| crystal | space group | method | remark | result | experiment |
|---|---|---|---|---|---|
| SrPbSe2 | P4/mmm | DFT-r2SCAN | - | E_form -1.5 eV per atom | - |
| 4Hb-TaS2 | P63/mmc | rev-vdW-DF2 | - | D(E) averaged from about 0.4 eV below to about 0.4 eV above E_F 0.520 states/eV per atom | - |
| trigonal Hg4Zn2Se5Te | P3m1 | B3LYP | doubtful: the k-mesh, or the interpolation on it, may be too coarse | computed lowest direct bandgap 0.471 eV | - |
| monoclinic C20H14N2S6 | P2_1/c | r2SCAN+D3(BJ) | - | cell volume per atom 12 Å³ per atom | volume = 12.11 Å³/atom (271 K, diffraction) |
| tetragonal Fe8Ag | I4/mmm | MACE-MPA-0 (machine-learned potential) | - | cell volume per atom 13 Å³ per atom | - |
| ZrTaCr2C4 | R-3m | DFT-PBEsol | - | E_form -0.3 eV per atom | - |
| triclinic C9H6FNO3Se | P-1 | rVV10 | - | lowest q = 0 optical phonon frequency ν_opt (minus sign if imaginary) 33.99 cm-1 | - |
| tetragonal NiBeZn2S4 | I-42m | DFT-PBEsol | - | D(E) averaged from about 0.2 eV below to about 0.2 eV above E_F 0.443 states/eV per atom; spin polarization near E_F -69.43 %; maximum local spin moment 1.135 Bohr magnetons | - |